DFT results

Q: What does DFT (r2SCAN) give for RhPtZn3Sn2 intermetallic (P63/mmc, No. 194)?
A: The electric field gradient Vzz at Pt is -12.2 ×10²¹ V/m² and the quadrupole asymmetry parameter for platinum is 0.00.

Q: What does hybrid DFT (HSE06) give for O vacancy in Ag2VO2(AsO4) (P-1) (site 2i at 0.4 0.62 0.31) (remark: further charges may be stable)?
A: The (2+/+) thermodynamic transition level above the valence band edge is 0.64 eV, the (2+/+) thermodynamic transition level below the conduction band edge is 2.26 eV, the (+/0) thermodynamic transition level above the valence band edge is 1.56 eV and the (+/0) thermodynamic transition level below the conduction band edge is 1.35 eV.

Q: What does DFT (r2SCAN) give for the gadolinium niobium oxide GdNb2O6 (P-1, No. 2)?
A: The effective density of states at the valence band edge at 300 K is 1.6e+20 cm⁻³ and the energy offset ΔE to the next same-spin valence band is 0.13 eV.

Q: What does DFT (r2SCAN) give for Ba5AgAu intermetallic (P21/m, No. 11)?
A: The electric field gradient Vzz at Ag is -3.91 ×10²¹ V/m², the quadrupole asymmetry parameter for silver is 0.00, the electric field gradient Vzz at Au is -16.4 ×10²¹ V/m², the quadrupole asymmetry parameter for gold is 0.14, the magnitude of e²qQ/h at the Au site is 217 MHz and the highest Au NQR frequency is 109 MHz.

Q: What does r2SCAN + spin-orbit coupling give for MnNi5Pt6 (Cmmm)?
A: The anisotropy constant K is 1.66 MJ/m³, the E_MAE is 0.28 meV per magnetic atom, the μ₀H_a is 5.4 T, the magnetic hardness parameter κ is 1.87 and the upper limit of the energy product is 119 kJ/m³.

Q: What does r2SCAN + spin-orbit coupling give for Hf4MnPd intermetallic (P4/mmm, No. 123)?
A: The local orbital moment on Mn for spin quantisation along the a axis is -0.039 μB.

Task: estimate the r2SCAN+rVV10 result for R-3m LiRhO2(0001) on Fd-3m C(111).
Answer: work of separation (WoS) 0.67 J m-2 and shortest nearest-neighbor distance across the interface 2.31 angstrom

Q: What does r2SCAN + spin-orbit coupling give for MoCrPd6 intermetallic (P4/mmm, No. 123)?
A: The local orbital moment on Mo for spin quantisation along the c axis is 0.003 μB, the local orbital moment on Cr for spin quantisation along the c axis is 0.003 μB, the local orbital moment on Mo for spin quantisation along the a axis is -0.007 μB and the local orbital moment on Cr for spin quantisation along the a axis is 0.006 μB.

Task: estimate the r2SCAN + spin-orbit coupling result for Zr2FeCu (P4/mmm).
Answer: local orbital moment on Zr for spin quantisation along the c axis -0.017 μB, local orbital moment on Zr for spin quantisation along the a axis -0.014 μB and local orbital moment on Fe for spin quantisation along the a axis 0.035 μB

Task: estimate the r2SCAN + spin-orbit coupling result for Fe2CoP (I-4).
Answer: local orbital moment on P for spin quantisation along the c axis -0.002 μB and local orbital moment on P for spin quantisation along the a axis -0.002 μB

Q: What does r2SCAN with HSE06 band edges give for Al on Zn's site in clinopyroxene CaZnGe2O6 (C2/c) (in the growth that favours it most) (remark: further charges may be stable)?
A: The defect formation energy at mid-gap is -0.38 eV.

Task: estimate the r2SCAN+rVV10 result for Cs2HgI2F2 (I4/mmm, No. 139).
Answer: magnitude of e²qQ/h at the Hg site 252 MHz and highest Hg NQR frequency 126 MHz

Q: What does r2SCAN+U give for the rubidium thallium molybdenum fluoride Rb2TlMo3F12 (C2/m, No. 12)?
A: The magnetization is 0.10 T.

Q: What does r2SCAN + spin-orbit coupling give for potassium hexafluororuthenate(V) (KRuF6) (R-3m, No. 166)?
A: The local orbital moment on Ru for spin quantisation along the c axis is -0.026 μB and the local orbital moment on Ru for spin quantisation along the a axis is -0.029 μB.

Q: What does r2SCAN + spin-orbit coupling give for valence-band holes in Ba2Sn intermetallic (Pnma, No. 62) (remark: The undoped crystal's own electrons and holes change the coefficient by 10 μV/K or more up to 10¹⁹ per cm³ at 600 K and up to 10²⁰ at 900 K, and the second set's often at heavier doping and lower temperature too. Those values, of which some even have their sign reversed, hang on the gap, and on giving electrons and holes the same relaxation time. r2SCAN usually makes a gap too narrow. HSE06 gives these bands a gap of 0.38 eV)?
A: The thermoelectric power (TEP) at 900 K with doping of 1e+19 per cubic centimetre is 19 uV/K.

Q: What does DFT (r2SCAN) give for Al2TeS2 (I41md) (remark: signs depend on the cell's orientation)?
A: The frequency-doubling coefficient d31 is -1.30 pm/V and the frequency-doubling coefficient d33 is 1.01 pm/V.

Q: What does DFT (r2SCAN) give for MgSeO3·2H2O (P21/c) (at 300 K)?
A: The lattice thermal conductivity along the a axis is 3.5 W/m-K and the lattice thermal conductivity along the c axis is 2.8 W/m-K.

Q: What does r2SCAN+rVV10 shifted to the HSE06 gap give for Al2Te5 (Cmc21)?
A: The direct optical absorption coefficient α at λ = 589 nm is 43 per μm.

Q: What does DFT (r2SCAN) give for CrNiP (P-62m)?
A: The paramagnetic Curie–Weiss temperature is -166 K.

Q: What does DFT (r2SCAN) give for yttrium monoaluminate (YAlO3) (Pmc21, No. 26) (remark: signs depend on the cell's orientation)?
A: The clamped-ion electro-optic coefficient r23 is 0.00 pm/V and the clamped-ion electro-optic coefficient r42 is 0.00 pm/V.

Task: estimate the DD-RSH-CAM result for P vacancy in Rb2Zn2AsP (P-6m2) (remark: further charges may be stable).
Answer: (2+/+) thermodynamic transition level above the valence band edge 0.06 eV, (2+/+) thermodynamic transition level below the conduction band edge 1.36 eV, (+/0) thermodynamic transition level above the valence band edge 1.30 eV and (+/0) thermodynamic transition level below the conduction band edge 0.12 eV

Q: What does DFT (r2SCAN) give for NiAu4Zn2 (I4/mmm)?
A: The electric field gradient Vzz at Au is -21.2 ×10²¹ V/m² and the quadrupole asymmetry parameter for gold is 0.92.

Q: What does revTPSS give for Swarts reagent (SbF3) (Ama2, No. 40)?
A: The mean atomic volume is 17.6 A^3/atom.
As measured, SbF3 (Ama2) has a volume of 16.76 Å³/atom (diffraction).

Task: estimate the hybrid DFT (HSE06) result for the point defect v_Hg in sodium mercury phosphide Na4HgP2 (R-3m, No. 166).
Answer: (2+/+) thermodynamic transition level above the valence band edge 0.00 eV, (2+/+) thermodynamic transition level below the conduction band edge 1.58 eV, (+/0) thermodynamic transition level above the valence band edge 0.73 eV, (+/0) thermodynamic transition level below the conduction band edge 0.86 eV, (0/−) thermodynamic transition level above the valence band edge 1.46 eV and (0/−) thermodynamic transition level below the conduction band edge 0.13 eV